Simulation summary

Crystal  Space group  System  Method  Result  observed
NaAgGa$_{2}$S$_{2}$Te$_{2}$  C2, No. 5  on the lattice of NaAgAl2S2Te2  HSE06 hybrid DFT  theoretical smallest direct gap 2.267 eV  -
HgZn3SeTe3  Pmm2  +3.38% shear strain between [100] and [010]  TASK  theoretical smallest direct gap 1.425 eV  -
MgSe  R3m  -  HISS  theoretical smallest direct gap 4.098 eV  MgSe (zinc blende, F-43m): band gap = 4.05 eV (300 K)
CdSc$_{2}$O$_{4}$  P$\bar{4}$2m, No. 111  -  B3LYP  theoretical smallest direct gap 4.622 eV; Hill-averaged shear modulus G$_{H}$ 27.07 GPa; modulus of elasticity (Hill average) 73.02 GPa; C$_{11}$ 105.5 GPa; C$_{12}$ 83.10 GPa; C$_{13}$ 64.29 GPa  -
3C-SiC  F$\bar{4}$3m, No. 216  +0.75% shear strain between [110] and [001]  DD-RSH-CAM  theoretical smallest direct gap 5.951 eV  unstrained SiC (3C, F-43m): smallest direct gap = 6.0 eV (298 K)
LiInRuH6  P312  -  TASK  theoretical smallest direct gap 2.802 eV  -
MgZn$_{2}$O$_{3}$  I$\bar{4}$m2, No. 119  at 15 GPa  DFT (PBEsol)  theoretical smallest direct gap 1.624 eV  MgZn2O3 (alloy, P63mc): band gap = 3.99 eV (film, optical transmission)
hexagonal MoTe$_{2}$  -  -  HSE06 hybrid DFT  theoretical smallest direct gap 1.416 eV  smallest direct gap = 1.06 eV (spectroscopic ellipsometry)